DFT results

## trirutile magnesium tantalate
HSE06@PBE results
computed E_gap: 4.81 eV
experiment: optical gap 4.28 eV (at an unstated temperature, from the absorption edge in transmission, on a single crystal)

## CoPtAgAl (#216), in the RuPtAgAl lattice
revPBE results
density of electronic states g(E) within roughly 0.2 eV on either side of the Fermi level: 0.984 states/eV per atom
average band velocity magnitude at EF: 3.425 10⁵ m/s
degree of spin polarisation around EF: -61.10 %
largest atomic spin magnetic moment: 1.522 Bohr magnetons

## ordered Ge₀.₅Si₂Sn₀.₅C₂ (#156), under biaxial strain of +1.6% in the (112̄0) plane
SCAN results
density of electronic states g(E) within roughly 0.2 eV on either side of the Fermi level: 0.133 states/eV per atom

## L12 Fe₃Ni, in the Fe₃Pt lattice
PW91 results
remark: doubtful: the cells may be in different spin or electronic states, so their differences needn't come from the stated change
net magnetic moment μ: 2.04 Bohr magnetons per atom

## InGa₂BSb₄ (#25)
DFT (PBEsol) results
computed E_gap: 0.00 eV

## Zn₆Te₅S (#157)
DFT-LDA results
computed minimum direct band gap: 0.877 eV

## CsBrF6 (R-3), -1.5% uniaxial strain along [0001]
DFT (PBEsol) results
a-axis length: 7.993 Å
c-axis length: 7.872 Å
density: 3.738 g/cc
⟨dNN⟩: 2.039 Å
minimum first-shell distance around Cs: 3.146 Å
largest Cs–ligand distance in the first coordination shell: 3.216 Å
experiment: unstrained CsBrF6 (R-3): a = 7.799, c = 7.963 Å (diffraction)

## γ-TiCu, at a pressure of 3 GPa
DFT-LDA results
mean atomic volume: 13.2 Å3/atom
experiment: TiCu (P4/nmm) at ambient pressure: volume 14.22 Å³/atom (diffraction)

## InSr₂VO₆ (#123)
PET-MAD-S 1.6 (machine-learned potential) results
compression modulus: 151 GPa

## CuGaOSe (#160), at a pressure of 1.5 GPa
DFT (r2SCAN) results
density of electronic states g(E) within roughly 0.2 eV on either side of the Fermi level: 0.357 states/eV per atom
average band velocity magnitude at EF: 3.124 10⁵ m/s

## ordered Sc₀.₆₂₅Al₀.₃₇₅N (#6), (001)-plane biaxial strain: -2.4%, cell clamped out of plane
PET-OMat-S (machine-learned potential) results
strain energy: 21.13 meV per atom
mean biaxial stress (tension positive): -14.34 GPa

## cobalt monosilicide (#194), NiAs-type starting geometry
DFT (PBEsol) results
density: 6.007 g/cc
⟨dNN⟩: 2.295 Å
a-axis length: 3.342 Å
c-axis length: 4.975 Å
min. NN distance for Co: 2.295 Å
experiment: CoSi (FeSi type, P213): density 6.571 g/cm³ (X-ray)

## ordered ZrS₀.₅Se₁.₅, ultrathin sheet
DFT-LDA results
⟨dNN⟩: 2.588 Å
separation of the outermost nuclei along the surface normal: 3.179 Å
a-axis length: 3.682 Å
b-axis length: 6.372 Å
average nearest-neighbor distance at the 6-coordinate Zr site: 2.624 Å

## MoSnO₄ (#65), +1.2% shear, axes [010] and [100]
DFT (PBE) results
density of electronic states g(E) within roughly 0.4 eV on either side of the Fermi level: 0.406 states/eV per atom
largest atomic spin magnetic moment: 1.469 Bohr magnetons
strain energy: 0.213 meV per atom
shear stress: 0.471 GPa

## MoReS₄, ultrathin sheet, +1.6% in-plane biaxial strain
DFT (PBEsol) results
density of electronic states g(E) within roughly 0.2 eV on either side of the Fermi level: 0.576 states/eV per atom

## ordered Cd₀.₅Zn₀.₅Se₀.₅Te₀.₅ (#160), (0001)-plane biaxial strain: +1.6%, cell clamped out of plane
PET-MAD-S 1.6 (machine-learned potential) results
lowest optical phonon frequency at Γ (imaginary shown as negative): 39.68 cm-1

## cesium hexafluoromanganate(IV) (#225)
DFT (r2SCAN) results
CBM effective mass: 4.03 m_0

## NaSr₂Fe₃O₆ (#69)
DFT (r2SCAN) results
largest atomic spin magnetic moment: 3.530 Bohr magnetons

## RbAgI₂ (#164)
HSE06+D3(BJ) results
computed E_gap: 3.38 eV

## GeSb2S2Te2 (R3m)
rVV10 results
mean atomic volume: 28.3 Å3/atom

## Zn₂InAlO₅ (#194)
DFT (PBEsol) results
formation energy per atom: -1.99 eV/atom

## WTiO₄ (#187), in the WMoO₄ lattice
PBE+D3(BJ) results
⟨dNN⟩: 2.012 Å
average nearest-neighbor distance at the 6-coordinate Ti site: 1.984 Å

## CoNiSi₄ (#141), under uniaxial strain of +1.6% in the [110] direction
rSCAN results
computed E_gap: 0.00 eV

## SrCa3Zn2P4 (Amm2)
DFT (PBEsol) results
mean atomic volume: 25.9 Å3/atom

## ordered In₀.₅Ga₀.₅AlO₃ (#146), under biaxial strain of -1.2% in the (0001) plane
DFT (PBE) results
a-axis length: 4.992 Å
c-axis length: 13.83 Å
density: 5.581 g/cc
⟨dNN⟩: 1.916 Å
minimum first-shell distance around Al: 1.870 Å
largest Al–ligand distance in the first coordination shell: 1.996 Å

## MgCd2CoO4 (P3m1)
DFT (PBEsol) results
remark: not the ground state
mean atomic volume: 13.7 Å3/atom

## Bi₂Fe₄O₉ (#14)
DFT (r2SCAN) results
largest atomic spin magnetic moment: 4.090 Bohr magnetons
experiment: Bi2Fe4O9 (Pbam): ordered moment 3.73 μB (single crystal, for Fe, 15 K, single-crystal neutron diffraction)

## HfSnO4 (Cmmm)
GW (G0W0 from PBE) results
computed E_gap: 4.06 eV

## Be₇Nb₃Ni₄ (#63)
DFT (PBE) results
largest atomic spin magnetic moment: 0.000 Bohr magnetons

## ordered In₀.₅Ga₀.₂₅Al₀.₂₅Sb (#160), under biaxial strain of +3% in the (0001) plane
DFT (PBEsol) results
mean atomic volume: 33.1 Å3/atom

## MnFePtNi₉ (#156)
PET-OMat-S (machine-learned potential) results
elastic modulus C44: 74.58 GPa
νH: 0.297
vL (polycrystal): 5.543 km s⁻¹
transverse wave speed cT in a polycrystalline solid: 2.976 km s⁻¹
θD from elastic constants: 438.2 K

## ordered CdSe₀.₅Te₀.₅ (#160)
DFT (PBE) results
elastic modulus C44: 11.80 GPa
νH: 0.341
vL (polycrystal): 3.258 km s⁻¹
transverse wave speed cT in a polycrystalline solid: 1.601 km s⁻¹
θD from elastic constants: 166.2 K